LaSb2B2N [I4/mmm] / LDA / density of states within about 0.2 eV of the Fermi level 0.311 states/eV per atom
HfPdAgAl [F-43m], P = 20 GPa / r²SCAN / density of states within about 0.2 eV of the Fermi level 0.333 states/eV per atom / mean Fermi velocity 5.615 10⁵ m/s
silver aluminium telluride [Pmn21], -1.6% (100) biaxial strain / PBEsol / density of states within about 0.2 eV of the Fermi level 0.043 states/eV per atom / energy relative to the unstrained cell 3.282 meV/atom / mean in-plane stress, positive in tension -1.062 GPa
ordered Ti3Te0.5Se1.5 [Amm2] / rVV10 / density of states within about 0.2 eV of the Fermi level 0.579 states/eV per atom
UCdNAs [R-3m] / PBEsol+SOC (remark: doubtful) / density of states within about 0.2 eV of the Fermi level 1.161 states/eV per atom / largest spin moment on one atom 0.666 μB / largest orbital moment on one atom, in size 0.994 μB
Nb2Ag [I4/mcm], in the unit cell of Nb2Pd / PBEsol (remark: doubtful: the average over energy may be far from the value at the Fermi level itself, and can even change the other way) / density of states within about 0.2 eV of the Fermi level 1.071 states/eV per atom
YHfZr2 [Cmmm] / WC / density of states within about 0.2 eV of the Fermi level 1.448 states/eV per atom / mean Fermi velocity 3.939 10⁵ m/s
MgLa3Y2 [P4/mmm], +1.5% uniaxial strain along [110] / PBEsol / density of states within about 0.2 eV of the Fermi level 1.408 states/eV per atom / energy relative to the unstrained cell 0.517 meV/atom / uniaxial stress, positive in tension 0.398 GPa
HfFeCoGa [F-43m] / revTPSS / density of states within about 0.2 eV of the Fermi level 0.144 states/eV per atom
TiMo4 [R-3m] / PBEsol / density of states within about 0.2 eV of the Fermi level 0.535 states/eV per atom
Ag3Cu [P4/mmm] / MS0 / density of states within about 0.2 eV of the Fermi level 0.270 states/eV per atom
LaCo3Pd2 [Cmmm] / r²SCAN+SOC / density of states within about 0.2 eV of the Fermi level 0.854 states/eV per atom / largest spin moment on one atom 1.836 μB / largest orbital moment on one atom, in size 0.085 μB
Mo2Ru3Al2Rh [Amm2] / LDA / density of states within about 0.2 eV of the Fermi level 0.537 states/eV per atom
Zr2PdAu [Fm-3m] / LDA / density of states within about 0.2 eV of the Fermi level 1.161 states/eV per atom / mean Fermi velocity 3.971 10⁵ m/s
Nb3B4 [Immm] / r²SCAN+D3(BJ)-ATM / density of states within about 0.2 eV of the Fermi level 0.276 states/eV per atom
ZrNbAs [I4/mmm], +0.8% (001) biaxial strain / AM05 / density of states within about 0.2 eV of the Fermi level 0.541 states/eV per atom
Co2WAl [P4/mmm] / PBEsol / density of states within about 0.2 eV of the Fermi level 0.455 states/eV per atom / mean Fermi velocity 3.916 10⁵ m/s / shear modulus (Hill average) 147.1 GPa / Young's modulus (Hill average) 369.1 GPa / elastic constant C11 471.2 GPa / elastic constant C12 124.6 GPa
Pd2CuZn [P4mm] / OFR2 / density of states within about 0.2 eV of the Fermi level 0.359 states/eV per atom / mean Fermi velocity 6.890 10⁵ m/s
TaPtCu4 [F-43m] / r²SCAN / density of states within about 0.2 eV of the Fermi level 0.513 states/eV per atom / Drude plasma energy (mean over directions) 3.971 eV / resistivity times mean free path, ρλ (mean over directions) 11.66 10⁻¹⁶ Ω m²
palladium [R-3m] / PBEsol / density of states within about 0.2 eV of the Fermi level 2.279 states/eV per atom / Drude plasma energy (mean over directions) 6.072 eV / Drude plasma energy (in the basal plane) 6.560 eV / Drude plasma energy (along c) 4.953 eV / resistivity times mean free path, ρλ (mean over directions) 4.663 10⁻¹⁶ Ω m² / resistivity times mean free path, ρλ (in the basal plane) 3.951 10⁻¹⁶ Ω m²; vs measured: Pd (Fm-3m): plasma energy 6.5 eV (crystalline, Drude range up to 0.16 eV, damping 0.16 eV, optical), plasma energy 5.46 eV (Drude fit by eye to infrared optical constants)
PdPt3S4 [C2/m] / r²SCAN / density of states within about 0.2 eV of the Fermi level 0.473 states/eV per atom
CaScCu2Al2 [P-3m1] / HSE12 / density of states within about 0.2 eV of the Fermi level 0.345 states/eV per atom / shear modulus (Hill average) 43.25 GPa / Young's modulus (Hill average) 105.2 GPa / elastic constant C11 161.6 GPa / elastic constant C12 45.88 GPa / elastic constant C13 18.50 GPa
HfTi2In3 [P-3m1] / PBEsol / density of states within about 0.2 eV of the Fermi level 0.872 states/eV per atom / shear modulus (Hill average) 31.31 GPa / Young's modulus (Hill average) 84.91 GPa / elastic constant C11 159.2 GPa / elastic constant C12 109.5 GPa / elastic constant C13 40.36 GPa
HfZrInAl [P4mm] / PBEsol / density of states within about 0.2 eV of the Fermi level 0.723 states/eV per atom / mean Fermi velocity 3.977 10⁵ m/s / shear modulus (Hill average) 57.42 GPa / Young's modulus (Hill average) 146.6 GPa / elastic constant C11 183.8 GPa / elastic constant C12 73.91 GPa